Simulation summary

milotaite (PdSbSe) by DFT-r2SCAN -> cell length a 6.389 angstrom; vs measured: a = 6.323 Å
monoclinic Ag2In3 (C2/m, #12) by DFT-r2SCAN -> cell length a 10.50 angstrom, b lattice parameter 3.262 angstrom, c 7.183 angstrom, density ρ 8.604 g/cm3, mean distance to the closest neighbouring atom 2.935 angstrom, lattice parameter β (conventional cell) 118.5 °
tetragonal Ni8AgCu3Sn4 (P4/mmm, #123), Sb dopant on a Sn site (next to 4 Ag, 2 Cu and 8 Ni), 1 in 8 by DFT-r2SCAN -> cell length a 4.248 angstrom, c 11.80 angstrom, mean distance between the dopant and its 14 nearest neighbours 2.797 angstrom, relative change in volume per atom 0.104 %
orthorhombic BFO by DFT-PBEsol (remark: not the ground state) -> cell length a 5.534 angstrom, b lattice parameter 7.639 angstrom, c 5.373 angstrom, density ρ 9.149 g/cm3, mean distance to the closest neighbouring atom 2.042 angstrom, closest atom–atom distance 1.959 angstrom; vs measured: BiFeO3 (rhombohedral R3c): density = 8.33 g/cm³ (powder, X-ray density, XRD Rietveld)
Sr2CuCrO3S (P4/nmm) by DFT-HSE06 -> cell length a 3.901 angstrom, c 15.43 angstrom, density ρ 5.246 g/cm3, mean distance to the closest neighbouring atom 2.185 angstrom, closest atom–atom distance 1.870 angstrom
orthorhombic Cs2Te3 (Immm, #71) by DFT-r2SCAN -> cell length a 4.456 angstrom, b lattice parameter 8.918 angstrom, c 11.18 angstrom, density ρ 4.849 g/cm3, mean distance to the closest neighbouring atom 3.413 angstrom, closest atom–atom distance 3.081 angstrom
monoclinic Ga7AlP2Sb6 (Cm, #8), Ge dopant on a Ga site (site 4 of 7), 1 in 21 by DFT-r2SCAN -> cell length a 7.352 angstrom, b lattice parameter 4.244 angstrom, c 27.59 angstrom, mean distance between the dopant and its 4 nearest neighbours 2.558 angstrom, relative change in volume per atom 0.376 %
orthorhombic Pb3ZnSTe3 (Amm2, #38), Cl dopant on a S site, 1 in 4 by DFT-r2SCAN -> cell length a 4.478 angstrom, b lattice parameter 11.91 angstrom, c 9.825 angstrom, mean distance between the dopant and its 4 nearest neighbours 3.000 angstrom, relative change in volume per atom 0.563 %
beta′-Mg9Si5, Au dopant on a Mg site (4-fold site), 1 in 18 by DFT-r2SCAN -> cell length a 7.120 angstrom, c 12.17 angstrom, mean distance between the dopant and its 4 nearest neighbours 2.683 angstrom, relative change in volume per atom -1.367 %
tetragonal K2TaNbO6 (I4mm, #107), Hf dopant on a Nb site, 1 in 4 by DFT-r2SCAN -> cell length a 5.673 angstrom, c 8.055 angstrom, mean distance between the dopant and its 6 nearest neighbours 2.069 angstrom, relative change in volume per atom 0.862 %
ScInW2O8 (P-3m1), Mo substituting for W, 25% Mo by DFT-HSE06 -> cell length a 5.836 angstrom, c 7.566 angstrom, mean distance between the dopant and its 4 nearest neighbours 1.755 angstrom, relative change in volume per atom -0.291 %
orthorhombic SnSi5C6 (Pmm2, #25) by DFT-HSE06 -> cell length a 3.149 angstrom, b lattice parameter 9.487 angstrom, c 4.452 angstrom
trigonal WAlC2 (P3m1, #156) by DFT-r2SCAN -> cell length a 3.308 angstrom, c 5.324 angstrom
hexagonal SiO2 (silicon dioxide) (P6322, #182) by DFT-HSE06 -> cell length a 5.093 angstrom, c 8.553 angstrom, density ρ 2.077 g/cm3, mean distance to the closest neighbouring atom 1.604 angstrom, avg. distance from Si to its 4 NNs 1.606 angstrom; vs measured: a = 5.01 Å (β-tridymite (intermediate)); SiO2 (amorphous, fused quartz): density = 2200 kg/m³, or 2.2 g/cm³ (298 K)
monoclinic Ni5Cu3In4 (P2/m, #10) by DFT-r2SCAN -> cell length a 5.280 angstrom, b lattice parameter 4.039 angstrom, c 7.933 angstrom
hexagonal YZnGe (P63/mmc, #194), In dopant on a Zn site, 6.25% In by DFT-r2SCAN -> cell length a 4.202 angstrom, c 15.96 angstrom, mean distance between the dopant and its 3 nearest neighbours 2.608 angstrom, relative change in volume per atom 1.005 %
TaCo6Si6 (P6/mmm) by DFT-r2SCAN -> cell length a 4.820 angstrom, c 7.419 angstrom, density ρ 7.821 g/cm3, mean distance to the closest neighbouring atom 2.343 angstrom, closest atom–atom distance 2.316 angstrom
chalcopyrite AIS (I-42d, #122), vanadium dopant on an Ag site, 10% V by DFT-r2SCAN -> cell length a 5.908 angstrom, c 11.27 angstrom, mean distance between the dopant and its 4 nearest neighbours 2.426 angstrom, relative change in volume per atom -0.146 %
Si2CN4 (Aea2), Ni substituting for C, 12.5% Ni by DFT-HSE06 -> cell length a 5.490 angstrom, b lattice parameter 13.95 angstrom, c 4.859 angstrom, mean distance between the dopant and its 2 nearest neighbours 1.582 angstrom, relative change in volume per atom 0.103 %
triclinic Sn3Ge4 (P1, #1), In dopant on a Sn site (site 2 of 6), 1 in 12 by DFT-r2SCAN -> cell length a 4.216 angstrom, b lattice parameter 9.720 angstrom, c 10.52 angstrom, mean distance between the dopant and its 4 nearest neighbours 2.728 angstrom, relative change in volume per atom -0.304 %
Y2TiPd9 (P4/mmm) by DFT-r2SCAN -> cell length a 4.028 angstrom, c 12.09 angstrom
Rh4NiSi2 (R-3m), Al substituting for Si, 1 in 8 by DFT-PBEsol -> cell length a 4.033 angstrom, c 19.71 angstrom, mean distance between the dopant and its 8 nearest neighbours 2.521 angstrom, relative change in volume per atom 0.691 %
Ti3AuH3 (Pm-3n), Sb substituting for Au, 1 in 4 by DFT-r2SCAN -> cell length a 5.293 angstrom, mean distance between the dopant and its 24 nearest neighbours 2.961 angstrom, relative change in volume per atom 1.391 %
rhombohedral Gd3InO6 (R-3, #148), Pb dopant on an In site (site 2 of 2), 1 in 4 by DFT-PBEsol -> cell length a 9.684 angstrom, c 11.11 angstrom, mean distance between the dopant and its 6 nearest neighbours 2.356 angstrom, relative change in volume per atom 1.457 %